Calculated properties

DD-RSH-CAM gives C4H12F4O2S2Pb2 (P-1) (at 4.5 GPa) a theoretical Eg^dir of 6.828 eV. r2SCAN-L predicts that Ag4SiGeSe2Te4 (Cm) has a theoretical Eg^dir of 0.428 eV. r2SCAN predicts that InB₃N₄ (Imm2, orthorhombic) has a theoretical Eg^dir of 0.767 eV. HSE06+D3(BJ) predicts that C3H20Cl2N2O5Pt (P-1) (at 0.5 GPa) has a theoretical Eg^dir of 3.771 eV. evGW0@r2SCAN predicts that MgTiCl₆ (R3̄, rhombohedral) has a theoretical Eg^dir of 4.607 eV. HSEsol gives Xe (Im-3m) a theoretical Eg^dir of 7.319 eV. In experiments on Xe (fcc, Fm-3m), the band gap is 9.3 eV. HSE06 gives Cs₃NbO₄ (Imm2, orthorhombic) (biaxially strained by +1.5% in the (001) plane) a theoretical Eg^dir of 4.745 eV, a total energy per atom referenced to zero strain of 1.193 meV per atom and a mean in-plane normal stress in the tension-positive convention of 0.575 GPa. r2SCAN predicts that GaB₄N₃P₂ (R3m, rhombohedral) has a theoretical Eg^dir of 0.949 eV. HSE06 gives Ag₂HfS₂Se (C2/m, monoclinic) (+2% [010] uniaxial strain, lateral dimensions fixed) a theoretical Eg^dir of 2.112 eV, a total energy per atom referenced to zero strain of 2.586 meV per atom and a longitudinal stress in uniaxial tension (+) or compression (−) of 1.627 GPa. HSE06+D3(BJ) gives AgC₄N₃ (Ima2, orthorhombic) (at 2 gigapascals) a theoretical Eg^dir of 4.657 eV. HSE06 predicts that LaTlSe₂ (R3̄m, rhombohedral) has a theoretical Eg^dir of 2.748 eV. HSE06 gives CsHgNO3Cl2 (P63/mmc) (remark: doubtful: it relaxed to a cell whose proportions differ from the given one's by over 8%) a theoretical Eg^dir of 4.650 eV. In experiments on CsHgNO3Cl2 (P63/mmc), the band gap is 3.1 eV.